MS2 predicts that orthorhombic zinc monoantimonide (Pbca) has a longitudinal sound speed of 3.91 km s⁻¹, a shear-wave speed of 2.20 km s⁻¹ and a Debye temperature of 253 K. Measurements on ZnSb (Pbca) find a longitudinal speed of sound of 3.91 km/s (at room temperature, from ultrasonic elastic constants), a transverse speed of sound of 2.245 km/s (300 K, Hill average of the ultrasonic elastic constants of Balazyuk et al.) and a Debye temperature of 248 K (orthorhombic ZnSb, single crystal, calorimetric, heat capacity).

AM05 predicts that cubic cadmium(II) oxide (Fm-3m) has a longitudinal sound speed of 4.98 km s⁻¹, a shear-wave speed of 2.40 km s⁻¹ and a Debye temperature of 342 K. In the lab, CdO (Fm-3m) shows a Debye temperature of 415 K (cubic).

optB86b-vdW predicts that Au (Fm-3m) has a longitudinal sound speed of 3.15 km s⁻¹, a shear-wave speed of 1.06 km s⁻¹ and a Debye temperature of 137 K. When it is measured, the longitudinal speed of sound is 3.2 km/s (typical value), the transverse speed of sound is 1.2 km/s (approximate) and the Debye temperature is 170 K (approximate).

revTPSS predicts that cubic sodium iodide (Fm-3m) has a longitudinal sound speed of 2.74 km s⁻¹, a shear-wave speed of 1.58 km s⁻¹ and a Debye temperature of 160 K. Experiment gives it a longitudinal speed of sound of 2.731 km/s (NaCl structure, polycrystal, derived from elastic constants and density, VRH average), a transverse speed of sound of 1.518 km/s (NaCl structure, polycrystal, derived from elastic constants and density, VRH average) and a Debye temperature of 164 K (calorimetric, near 0 K, from T^3 law).

rVV10 gives CsOs2O6 (Fd-3m) a longitudinal sound speed of 5.69 km s⁻¹, a shear-wave speed of 3.29 km s⁻¹ and a Debye temperature of 439 K. In experiments on it, the Debye temperature is 232 K (β-pyrochlore).

r2SCAN gives Cr (Im-3m) a longitudinal sound speed of 6.38 km s⁻¹, a shear-wave speed of 4.29 km s⁻¹ and a Debye temperature of 592 K. Experimentally, it has a longitudinal speed of sound of 6.65 km/s (isotropic), a transverse speed of sound of 3.992 km/s (298 K, quasi-isotropic) and a Debye temperature of 630 K (calorimetric, low-temperature limit).

revPBE+D3 predicts that alpha-SnS (Pnma) has a longitudinal sound speed of 3.77 km s⁻¹, a shear-wave speed of 2.24 km s⁻¹ and a Debye temperature of 254 K. When it is measured, the longitudinal speed of sound is 3715 m/s, or 3.715 km/s (ultrasonic pulse echo), the transverse speed of sound is 1701 m/s (ultrasonic pulse echo) and the Debye temperature is 198 K (from elastic constants, ultrasonic pulse echo).

vdW-DF-cx gives hcp hafnium a longitudinal sound speed of 3.73 km s⁻¹, a shear-wave speed of 2.03 km s⁻¹ and a Debye temperature of 242 K. Experimentally, it has a longitudinal speed of sound of 3671 m/s (hcp, 293 K), a transverse speed of sound of 2000 m/s (hcp) and a Debye temperature of 252 K (99.96% purity).

vdW-DF2 predicts that tetragonal lutetium nickel borocarbide (I4/mmm) has a longitudinal sound speed of 5.56 km s⁻¹, a shear-wave speed of 2.84 km s⁻¹ and a Debye temperature of 419 K. In the lab, it shows a Debye temperature of 360 K (calorimetric, specific heat).

r²SCAN+rVV10 predicts that tetragonal NaAlGe (P4/nmm) has a longitudinal sound speed of 4.96 km s⁻¹, a shear-wave speed of 2.91 km s⁻¹ and a Debye temperature of 347 K.

r2SCAN gives alunite (KAl3(SO4)2(OH)6) a longitudinal sound speed of 6.88 km s⁻¹, a shear-wave speed of 4.30 km s⁻¹ and a Debye temperature of 654 K.

BLYP gives zinc-blende InP (F-43m) a longitudinal sound speed of 4.53 km s⁻¹, a shear-wave speed of 2.63 km s⁻¹ and a Debye temperature of 284 K. In experiments on it, the longitudinal speed of sound is 5.13 km/s (zincblende, 300 K), the transverse speed of sound is 3.1 km/s and the Debye temperature is 321 K (zincblende, 300 K).